According to GGA-PBEsol, TiMg2GeO6 in R3 has an average volume per atom of 10.0 Å³/atom.
According to PET-OMat-S (machine-learned potential), B2 RhFe has an average volume per atom of 13.5 Å³/atom. When it is measured, the volume is 13.41 Å³/atom (diffraction).
At the PET-OMAD-S (machine-learned potential) level, AuYGe in P63mc shows an average volume per atom of 20.2 Å³/atom. As measured, it has a volume of 20.52 Å³/atom (diffraction).
At the SevenNet-l3i5+D3(BJ) (machine-learned potential) level, ZrHfS4 in P2/m shows an average volume per atom of 21.9 Å³/atom.